{"compound": "wurtzite GaN", "space_group": "P63mc", "experiment": "volume 11.52 Å³/atom (diffraction)", "method": "revTPSS", "atomic volume [A^3/atom]": 11.6}
{"compound": "copper(II) aluminate", "space_group": "Fd-3m, cubic", "experiment": "volume 9.40 Å³/atom (diffraction)", "method": "MS2", "atomic volume [A^3/atom]": 9.3}
{"compound": "bowieite (rhodium sesquisulfide)", "experiment": "volume 15.54 Å³/atom (diffraction)", "method": "PET-OMATPES (a learned potential that was trained on r2SCAN), at its own relaxed structure and not DFT's", "atomic volume [A^3/atom]": 15.7}
{"compound": "CaWO4", "space_group": "I41/a", "experiment": "volume 13.03 Å³/atom (diffraction)", "method": "DFT-LDA", "atomic volume [A^3/atom]": 12.2}
{"compound": "YNiAl2", "space_group": "Cmcm", "method": "vdW-DF2", "atomic volume [A^3/atom]": 18.7}
{"compound": "spinel tin(IV) nitride", "method": "r2SCAN0", "atomic volume [A^3/atom]": 12.8}
{"compound": "6H-perovskite Ba3MgSb2O9", "experiment": "volume 14.21 Å³/atom (diffraction)", "method": "r2SCAN+D4", "atomic volume [A^3/atom]": 14.2}
{"compound": "alpha-stannous oxide", "space_group": "P4/nmm, tetragonal", "experiment": "volume 18.13 Å³/atom (296 K, diffraction)", "method": "optB86b-vdW", "atomic volume [A^3/atom]": 17.7}
{"compound": "Ba4Ge3S9Cl2", "space_group": "P63, hexagonal", "experiment": "volume 27.96 Å³/atom (293 K, diffraction)", "method": "HSEsol", "atomic volume [A^3/atom]": 27.5}
{"compound": "Re2C", "space_group": "P63/mmc", "method": "BLYP", "atomic volume [A^3/atom]": 12.1}
{"compound": "yttrium(III) chloride", "space_group": "C2/m, monoclinic", "experiment": "volume 31.05 Å³/atom (diffraction)", "method": "vdW-DF2", "atomic volume [A^3/atom]": 31.9}
{"compound": "parascandolaite (potassium magnesium trifluoride)", "experiment": "volume 12.70 Å³/atom (diffraction)", "method": "GGA-PBEsol", "atomic volume [A^3/atom]": 12.7}
{"compound": "zircon-type YAsO4", "space_group": "I41/amd", "experiment": "volume 12.40 Å³/atom (diffraction)", "method": "GGA-PBEsol", "atomic volume [A^3/atom]": 13.0}
{"compound": "beta-germanium(IV) nitride", "method": "optB86b-vdW", "atomic volume [A^3/atom]": 12.5}
{"compound": "OsTe2", "space_group": "Pa-3", "experiment": "volume 21.81 Å³/atom (diffraction)", "method": "optB86b-vdW", "atomic volume [A^3/atom]": 22.3}
{"compound": "DyCuGe", "space_group": "P63mc, hexagonal", "method": "HSE", "atomic volume [A^3/atom]": 18.9}
{"compound": "Tl2O", "space_group": "R-3m", "experiment": "volume 22.51 Å³/atom (diffraction)", "method": "PET-OMATPES (a learned potential that was trained on r2SCAN), at its own relaxed structure and not DFT's", "atomic volume [A^3/atom]": 23.8}
{"compound": "body-centered cubic silver(I) phosphate", "experiment": "volume 13.68 Å³/atom (diffraction)", "method": "GGA-PBEsol", "atomic volume [A^3/atom]": 13.3}
{"compound": "YAG (yttrium aluminum garnet)", "space_group": "Ia-3d, cubic", "experiment": "volume 10.77 Å³/atom (293 K, diffraction)", "method": "r2SCAN+rVV10", "atomic volume [A^3/atom]": 10.8}
{"compound": "Heusler Mn2VAl", "space_group": "Fm-3m, cubic", "method": "HSEsol", "atomic volume [A^3/atom]": 14.5}
{"compound": "hercynite (iron(II) aluminate)", "experiment": "volume 9.69 Å³/atom (diffraction)", "method": "HSEsol", "atomic volume [A^3/atom]": 9.4}
{"compound": "Cs5P5Se12", "space_group": "P-4", "experiment": "volume 33.46 Å³/atom (292 K, diffraction)", "method": "BLYP", "atomic volume [A^3/atom]": 40.9}
{"compound": "Ni2NbSn", "space_group": "Fm-3m, cubic", "experiment": "volume 14.58 Å³/atom (diffraction)", "method": "vdW-DF2", "atomic volume [A^3/atom]": 16.0}
{"compound": "high-temperature monoclinic Bi2MoO6", "experiment": "Bi2MoO6 (Pca21): volume 13.62 Å³/atom (diffraction)", "method": "GGA-PBE", "atomic volume [A^3/atom]": 15.8}
{"compound": "titanium(IV) bromide", "space_group": "Pa-3, cubic", "experiment": "volume 35.67 Å³/atom (diffraction)", "method": "HSE", "atomic volume [A^3/atom]": 47.4}
{"compound": "Rh2TiSn", "space_group": "I4/mmm, tetragonal", "method": "PBE+D3", "atomic volume [A^3/atom]": 15.3}
{"compound": "Li2GeO3", "space_group": "Cmc21", "experiment": "volume 10.66 Å³/atom (diffraction)", "method": "BLYP", "atomic volume [A^3/atom]": 11.2}
{"compound": "K3B6O10Br", "space_group": "R3m, rhombohedral", "experiment": "volume 13.12 Å³/atom (296 K, diffraction)", "method": "HSE", "atomic volume [A^3/atom]": 13.2}
{"compound": "rock-salt barium monoxide", "method": "GGA-PBE", "atomic volume [A^3/atom]": 21.6}
{"compound": "monoclinic zirconium oxide", "experiment": "volume 11.74 Å³/atom (diffraction)", "method": "rVV10", "atomic volume [A^3/atom]": 12.2}
{"compound": "monoclinic gallium(II) telluride", "experiment": "volume 29.94 Å³/atom (diffraction)", "method": "rev-vdW-DF2", "atomic volume [A^3/atom]": 30.7}
{"compound": "MnSiO3", "space_group": "P21/c", "experiment": "volume 11.39 Å³/atom (diffraction)", "method": "DFT-LDA", "atomic volume [A^3/atom]": 11.1}